When Pt7Cu5 [P4mm, No. 99] is calculated with r2SCAN-L (remark: doubtful: it includes the strain energy of another functional's geometry), the ΔH_f is -0.09 eV per atom.
We ran rMS-RPBEl on Hf_Mo in TiTaMoRu [F-43m, No. 216] (site fraction 1/8) and found that its density of states N(E) averaged over approximately E_F ± 0.4 eV is 0.659 states/eV per atom.
We ran PBEsol on Pd3Pb [R-3m, No. 166] and found that its V/N is 16.5 Å³/atom. In experiments on Pd3Pb (Pm-3m), the volume is 16.16 Å³/atom (diffraction).
We ran PBEsol on Mg5LaAg4(110) [P4/mmm, No. 123] (d_slab = 9.3 Å) and found that its work function is 3.75 eV.